Sr3Rh8B6 [Fmmm], axes a < b < c; DFT-r2SCAN; lattice constant a: 5.577 Å; unit cell dimension b: 9.961 Å; lattice constant c: 17.100 Å [measured: a = 5.572, b = 9.921, c = 17.118 Å (diffraction, on the paper's own axes)]
the 180° domain wall on (010) in polar orthorhombic (Pca21) Hf0.964Si0.036O2, with the tetragonal pattern reversed and the polar layers in register, which is locally Pbca, one random arrangement of 168 sites; r2SCAN+rVV10; a_single-domain: 5.254 Å; lattice constant b (of a single domain): 4.997 Å; unit-cell edge c of a single domain: 5.032 Å
polar orthorhombic (Pca21) Hf0.5Zr0.5O2 with Ho on 6.25% of the cation sites and compensating vacancies on 1.56% of the O sites, stress-free, one quasi-random Hf15Zr15Ho2O63 cell; r2SCAN+rVV10 (remark: not checked against measurements); a: 5.263 Å; cell length b: 5.055 Å; c: 5.091 Å
Zn-Si co-doped wurtzite GaN with 4.17% Zn and 4.17% Si on the cation sites, zero pressure, one Ga₄₄Zn₂Si₂N₄₈ SQS; DFT-HSE06 (remark: not checked against measurements); a: 3.177 Å; c: 5.168 Å
Y-substituted polar orthorhombic Hf₀.₅Zr₀.₅O₂ with Y on 6.25% of cation sites and 1.56% of the O sites vacant to compensate it, (001) growth plane, 0% biaxial strain, disorder represented by a single quasi-random Hf₁₅Zr₁₅Y₂O₆₃ supercell; DFT-PBEsol (remark: not checked against measurements); a: 5.253 Å; cell length b: 5.050 Å; c: 5.084 Å
Sc₃MgRu₂ [P4/mmm]; DFT-PBEsol; lattice constant a: 3.2071 Å; lattice constant c: 10.7428 Å
(Sc, P) co-doped rutile TiO₂ with 1 Sc and 1 P on Ti sites in 8 formula units, energetically most favorable arrangement found, stress-free monoclinic cell (Cm), referred to ideal rutile axes with a ≤ b; DFT-PBEsol (remark: not checked against measurements); lattice constant a: 4.606 Å; unit-cell dimension b: 4.606 Å; lattice constant c: 2.935 Å; V/Z: 31.11 Å3; maximum deviation of the cell angles from 90°: 2.1 degrees
La-substituted polar orthorhombic Hf₀.₇₅Zr₀.₂₅O₂ with La on 12.5% of cation sites and 3.12% of the O sites vacant to compensate it, zero pressure, one Hf₂₁Zr₇La₄O₆₂ SQS; DFT-HSE06 (remark: not checked against measurements; the polar phase is strongly distorted); a: 5.298 Å; cell length b: 5.115 Å; c: 5.158 Å
RP Sr₂TiO₄, (001)-oriented film under 0% biaxial strain, space group I4/mmm, axes of the ideal Ruddlesden-Popper cell with a ≤ b; DFT (LDA) (remark: not checked against measurements); lattice constant a: 3.834 Å; unit-cell dimension b: 3.834 Å; lattice constant c: 12.378 Å; V/Z: 90.99 Å3; avg. ∠M–X–M (X = anion linking MX₆ octahedra): 180.0 degrees
wurtzite Al₀.₇₅Sc₀.₂₅N with 6.25% Mg on the cation sublattice compensated by V_N on 2.08% of N sites, zero pressure, one Al₃₃Sc₁₂Mg₃N₄₇ SQS; DFT (LDA) (remark: not checked against measurements); a: 3.230 Å; c: 4.929 Å
Mg-Si co-doped wurtzite AlN with 25% Mg and 25% Si on the cation sites, zero pressure, one Al₂₄Mg₁₂Si₁₂N₄₈ SQS; DFT-HSE06 (remark: not checked against measurements); a: 3.125 Å; c: 4.977 Å
face-centered cubic random alloy of composition Ir₀.₈₃₃Ru₀.₁₆₇; DFT-r2SCAN; a: 3.834 Å; mean first-neighbor Ir-Ir distance: 2.715 Å; Ir-Ru bond length (average): 2.704 Å; mean first-neighbor Ru-Ru distance: 2.683 Å